Calculated properties

Task: estimate the DFT-HSE06 result for K2Mg3PbP4 [C222].
Answer: calculated smallest direct gap 1.346 eV

Q: What does DFT-HSE06 give for cubic sodium tantalum oxide [#221]?
A: The volume is 12.2 Å³/atom.
Measurements on it find a volume of 12.15 Å³/atom (diffraction).

Task: estimate the DFT-PBEsol result for Y2PdAg [#123].
Answer: lowest optical phonon at the zone centre (negative if imaginary) 83.89 cm⁻¹

Q: What does DFT (LDA) give for AlNb2B6 [#191]?
A: The formation energy is -0.53 eV/atom.

Task: estimate the DFT (LDA) result for BaAgAuTe2 [#67].
Answer: calculated smallest direct gap 0.680 eV

Q: What does rVV10 give for VMoNbS6 [#8] (-1% biaxial strain in the (001) plane)?
A: The lowest optical phonon at the zone centre (negative if imaginary) is 116.1 cm⁻¹.

Q: What does DFT-HSE06 give for Sn2HfGeN4 [#8] (+3% uniaxial strain along [010], other dimensions held)?
A: The calculated smallest direct gap is 2.379 eV.

Task: estimate the DFT-HSE06 result for AgCuCdGeSeS3 [#1].
Answer: hole mass (harmonic mean over directions) 0.414 m_e and energy of mixing from AgCuCdGeSe4 and AgCuCdGeS4 in the I-4 structure 3.044 meV/atom

Task: estimate the DFT-HSE06 result for CrB3 [#166] (remark: without LO-TO splitting).
Answer: highest zone-center phonon frequency 1027 cm-1

Q: What does DFT-HSE06 give for Cu2ZnSiSeSTe2 [Cm]?
A: The volume is 23.3 Å³/atom.

Q: What does DFT-PBEsol give for ordered GaP0.75As0.25 [#156] (+0.5% biaxial strain in the (11-20) plane)?
A: The lowest optical phonon at the zone centre (negative if imaginary) is 54.81 cm⁻¹.

Task: estimate the PET-OMat-S (machine-learned potential) result for YSc3GaN5 [#160].
Answer: formation energy -1.50 eV/atom